Simulation summary

1. NdGa$_{3}$(BO$_{3}$)$_{4}$ (R32): HSE (remark: 4f levels left out) calculated E$_{g}$^dir 6.80 eV
2. Sr$_{2}$Ag$_{6}$In (P$\bar{3}$m1), compare: mixture: GGA-PBEsol V$_{PBEsol}$ 22.31 Å³ per atom, energy of formation ΔE$_{f}$ (GGA-PBEsol) -0.217 eV atom⁻¹
3. Zr$_{5}$Sn$_{3}$ (P6$_{3}$/mcm), (10$\bar{1}$0) surface: r²SCAN surface energy γ 1.58 J/m2
4. CaLaGa (P6$_{3}$/mmc): r2SCAN+rVV10 mean atomic volume 28.4 Å³ per atom
5. KSrVO$_{4}$ (Pnma): r2SCAN+rVV10 ρ$_{calc}$ 3.79 g cm⁻³, decomposition energy ΔE$_{d}$ (compound minus competing phases) -41 meV/atom, cohesive energy 5.66 eV atom⁻¹
6. SrGeSe$_{2}$ (P2$_{1}$/c): r2SCAN+rVV10 shear modulus 14 GPa, modulus of elasticity 36 GPa
7. Ba2O(OH)2 (C2/m): r²SCAN ρ$_{calc}$ 5.02 g cm⁻³, decomposition energy ΔE$_{d}$ (compound minus competing phases) 19 meV/atom, cohesive energy 4.62 eV atom⁻¹
8. Ca2VO3 (C2/m), (131) surface, on: anion: r2SCAN+U energy of adsorption E$_{ad}$ of H bound to an anion 1.13 eV
9. ceria (CeO$_{2}$), Ce vacancy (V$_\text{Ce}$): the study of a defect in HSE06 (with r2SCAN's lattice and size correction) HSE06 donor charge transition level below the conduction band minimum 1.94 eV, HSE06 acceptor ionisation energy of the defect, measured from the top of the valence band 1.57 eV, distance of the deepest charge transition level from the closer band edge, calculated with HSE06 1.64 eV
10. Bi$_{2}$Sn$_{2}$Se$_{5}$ (P$\bar{3}$m1): HSE06+D3 calculated E$_{g}$^dir 0.38 eV, calculated band gap with SOC 0.00 eV, ρ$_{calc}$ 7.26 g cm⁻³, decomposition energy ΔE$_{d}$ (compound minus competing phases) 19 meV/atom [experimental value: Bi2Sn2Se5 (orthorhombic): density 6.7046 g/cm³ (calculated from X-ray cell)]
11. HfZr2N (Cmc21): r²SCAN bulk modulus B$_{0}$ 139 GPa
12. tetragonal Y$_{2}$Ge$_{2}$O$_{7}$: HSE formation enthalpy -2.72 eV atom⁻¹
13. ScTa$_{4}$C$_{4}$ (I4/m), (001) surface: the study of adsorption in HSE06 (starting from r2SCAN's structures) oxygen adsorption energy calculated with the HSE06 hybrid functional -1.824 eV
14. LaGe (Pnma): r²SCAN mean atomic volume 27.0 Å³ per atom [experimental value: LaGe (Cmcm): volume 26.46 Å³/atom (diffraction)]
15. Ti$_{3}$GeN$_{2}$ (P6$_{3}$/mmc), neutral Ge vacancy (V$_\text{Ge}$): r²SCAN ΔM$_{tot}$ per vacancy 0.00 μB
16. tetragonal W$_{5}$Si$_{3}$, (101) surface: r²SCAN work function φ 4.68 eV
17. LiTi$_{2}$N$_{3}$ (Immm): r²SCAN calculated E$_{g}$^dir 1.13 eV
18. Ca$_{2}$Zn$_{5}$Si (Amm2), (113) surface: r²SCAN surface energy γ 0.97 J/m2
19. MnP-type MoAs, (101) surface: RPBE DFT-RPBE adsorption energy E$_{ads}$ of H -0.58 eV, DFT-RPBE adsorption energy E$_{ads}$ of O -0.36 eV, hydrogen adsorption energy minus oxygen adsorption energy calculated with the RPBE functional -0.22 eV
20. Er$_{2}$Ti$_{2}$O$_{7}$ (Fd$\bar{3}$m), (211) surface: RPBE DFT-RPBE adsorption energy E$_{ad}$ of molecularly adsorbed H$_{2}$ -0.09 eV
21. trigonal Na$_{4}$Ti$_{5}$O$_{12}$: r²SCAN ρ$_{calc}$ 3.73 g cm⁻³, decomposition energy ΔE$_{d}$ (compound minus competing phases) -14 meV/atom, cohesive energy 5.93 eV atom⁻¹
22. RbCuTe$_{3}$ (P$\bar{1}$): HSE calculated E$_{g}$ 0.75 eV
23. Cu2ZrTe3 (C2/m), (20-1) surface, slab: large: RPBE OH adsorption energy using the revised PBE functional of Hammer, Hansen and Nørskov -0.34 eV
24. perovskite SrTaO$_{2}$N: HSE calculated E$_{g}$^dir 2.03 eV, ρ$_{calc}$ 8.11 g cm⁻³, decomposition energy ΔE$_{d}$ (compound minus competing phases) 49 meV/atom [experimental value: optical gap 2.1 eV (perovskite, powder, from absorption onset wavelength, diffuse reflectance)]